Simulation summary

Compound & Space group & System & Theory & Remark & Result & observed \\
\hline
GaP & - & (001)-plane biaxial strain: +2.4% & PBE & - & E$_{strain}$ 9.158 meV per atom; mean biaxial stress (tension positive) 2.953 GPa & - \\
antiperovskite Ca$_3$PbO & Pm$\bar{3}$m & - & LDA & - & longitudinal wave velocity of the polycrystalline aggregate 4.988 km/s; polycrystalline transverse sound velocity 3.120 km/s; θ$_D$ from elastic constants 369.3 K & - \\
zircon (ZrSiO$_4$) & - & (001)-plane biaxial strain: -0.75% & PBEsol & - & harmonic mean of the directional hole effective masses 2.198 m₀; E$_{strain}$ 1.662 meV per atom; mean biaxial stress (tension positive) -2.932 GPa & - \\
trigonal ordered W$_{0.5}$Mo$_{0.5}$Se$_{1.75}$Te$_{0.25}$ & P3m1 & -4.5% (0001) biaxial strain, out-of-plane dimension fixed & GFN1-xTB (tight binding) & - & E$_{strain}$ 48.29 meV per atom; mean biaxial stress (tension positive) -10.05 GPa & - \\
monoclinic Rh$_2$NiCu & Cm & uniaxially strained by -1.5% along [100] & LDA & - & length of lattice vector a 9.256 Å; cell parameter along the b axis 2.640 Å; c 4.370 Å; ρ 11.36 g/cc; mean nearest-neighbour distance 2.505 Å; minimum first-shell coordination distance d$_{min}$ of Cu 2.493 Å & - \\
rhombohedral NiHfO$_3$ & R$\bar{3}$ & ferromagnetic & SCAN & - & magnetization M 0.40 μ_B/atom & - \\
tetragonal PbMnF$_4$ & I4$_1$/a & - & PBE+U & - & ΔE$_f$ -2.80 eV/atom & - \\
orthorhombic ordered Ge$_{0.5}$Si$_{0.5}$AsCl & Pmm2 & - & LDA & - & calculated E$_{gap}$ 0.00 eV & - \\
hexagonal CsMgCl3 & P63/mmc & -1.2% biaxial strain in the (0001) plane & PBE & - & length of lattice vector a 7.358 Å; c 6.271 Å; ρ 2.977 g/cc; mean nearest-neighbour distance 2.750 Å; minimum first-shell coordination distance d$_{min}$ of Cs 3.682 Å; distance from cesium to the furthest atom in its first coordination sphere 3.876 Å & unstrained CsMgCl3 (hexagonal, CsNiCl3 type, P63/mmc): a = 7.269, c = 6.187 Å (single crystal, X-ray diffraction), density 3.09 g/cm³ (single crystal, X-ray density) \\
orthorhombic YNbO$_4$ & Cmmm & - & HSE06@PBE & - & calculated E$_{gap}$ 4.29 eV & YNbO4 (monoclinic fergusonite, C2/c): band gap 4.55 eV (powder, UV-vis diffuse reflectance) \\
rhombohedral SrCa$_2$V$_2$O$_8$ & R$\bar{3}$m & - & r²SCAN & - & magnetization M 0.00 μ_B/atom & - \\
monoclinic Cu$_2$Ag$_5$In$_3$ & Pm & external pressure of 3 GPa & PBE & - & length of lattice vector a 6.615 Å; cell parameter along the b axis 3.054 Å; c 9.315 Å; ρ 9.112 g/cc; mean nearest-neighbour distance 2.737 Å; minimum first-shell coordination distance d$_{min}$ of Cu 2.658 Å & - \\
fcc Sn & - & - & PBE & - & cell volume per atom 28.0 A^3/atom & Sn (I41/amd): volume 27.05 Å³/atom (diffraction) \\
rhombohedral ordered RuGe$_{0.25}$Si$_{0.75}$ & R3 & uniaxially strained by +4.5% along [0001] & PBEsol0 & doubtful: the step to a band edge, which was taken from another method's bands, may not hold here & calculated direct band gap 1.308 eV & - \\
orthorhombic In$_2$AuGaP$_4$ & Pmm2 & (100)-plane biaxial strain: -2.4% & PBEsol & - & distance from gallium to the furthest atom in its first coordination sphere 2.395 Å; lattice strain perpendicular to the (100) planes 2.477 % & - \\
trigonal AuAlO$_2$ & P3m1 & - & PBEsol & doubtful & D(E) averaged from about 0.2 eV below to about 0.2 eV above E$_F$ 0.503 states/eV per atom & - \\
ordered Hf$_{0.5}$Zr$_{0.5}$SnS$_4$ & - & nanosheet & LDA & - & ionization potential 6.80 eV & - \\
Cs2RbAsBr6 & Fm-3m & +1.5% biaxial strain in the (001) plane & PBEsol & - & cell volume per atom 40.0 A^3/atom & - \\
tetragonal KLaSn$_2$O$_6$ & P4/mmm & - & MACE-MPA-0 (machine-learned potential) & - & bulk elastic modulus 148 GPa & - \\
rhombohedral Ca$_2$Hg$_3$Ge & R$\bar{3}$m & uniaxially strained by +2% along [11$\bar{2}$0] & PBE & - & D(E) averaged from about 0.2 eV below to about 0.2 eV above E$_F$ 0.487 states/eV per atom; E$_{strain}$ 1.192 meV per atom; longitudinal stress in uniaxial tension (+) or compression (−) 0.698 GPa & - \\
hexagonal NbMo$_3$Se$_8$ & P$\bar{6}$m2 & - & GFN1-xTB (tight binding) & doubtful: it relaxed to a cell whose proportions differ from the given one's by over 8%; without LO-TO splitting & highest optical phonon frequency at Γ 295 1/cm & - \\
TiHf & P4/mmm & - & PBE & - & D(E) averaged from about 0.2 eV below to about 0.2 eV above E$_F$ 1.635 states/eV per atom; mean magnitude of the group velocity on the Fermi surface 3.750 10⁵ m/s & - \\
B2AsSb & R3m & - & r²SCAN & - & ρ 5.681 g/cc; mean nearest-neighbour distance 2.121 Å; length of lattice vector a 3.558 Å; c 17.46 Å; average distance from the As site to its 4 nearest neighbors 2.133 Å & - \\
Mg3GaP & Pm-3m & - & PBE & - & cell volume per atom 23.6 A^3/atom & - \\